Compound & Space group & Case & expt. & Theory & B0 [GPa] \\
\hline
Be4MoZr & F-43m, No. 216 & - & - & r²SCAN & 150 \\
MgLa3 & Pm-3m, No. 221 & - & - & GGA-PBE & 31 \\
NiVB2 & Pnma, No. 62 & - & - & r²SCAN & 259 \\
Mg2NaB2 & P6_3/mmc, No. 194 & - & - & r²SCAN & 57 \\
NiZrSi & P-62m, No. 189 & - & - & r²SCAN & 170 \\
Ir2MgSe4 & Fd-3m, No. 227 & - & - & r²SCAN & 96 \\
Ni2CoGe3 & P6_3/mmc, No. 194 & - & - & r²SCAN & 160 \\
PdBaB2O5 & C2, No. 5 & - & - & r²SCAN & 51 \\
YbZr2O5 & Cmcm & - & - & r²SCAN & 156 \\
Ni8Ta & I4/mmm, No. 139 & - & - & GGA-PBE & 208 \\
PtHfSi & Pnma, No. 62 & - & - & GGA-PBE & 191 \\
SnCdEu & P-62m, No. 189 & - & - & r2SCAN+rVV10 & 49 \\
rock-salt NaF & Fm-3m & - & bulk modulus 45.7 GPa & r²SCAN & 55 \\
ordered ZrAs0.25P0.75 & P-3m1, No. 164 & - & - & r²SCAN & 137 \\
TmNi2Sn & Fm-3m & - & - & GGA-PBE & 116 \\
ZrOsSi & P-62m & no spin & - & r²SCAN & 225 \\
Pa2CrBaCN4 & Immm, No. 71 & - & - & r²SCAN & 176 \\
PbZnBa2 & Fm-3m, No. 225 & - & - & r2SCAN+rVV10 & 28 \\
IrNbSi & Pnma, No. 62 & - & - & r²SCAN & 263 \\
Ta3HfC4 & Pm-3m, No. 221 & - & - & r²SCAN & 316 \\
ScRe3Si8 & P4/mmm & - & - & r²SCAN & 204 \\
D019 Ir3W & - & - & - & r²SCAN & 382 \\
YCsO2 & P6_3/mmc, No. 194 & - & - & r2SCAN+rVV10 & 90 \\
Be4NiB & R3m, No. 160 & - & - & r²SCAN & 178 \\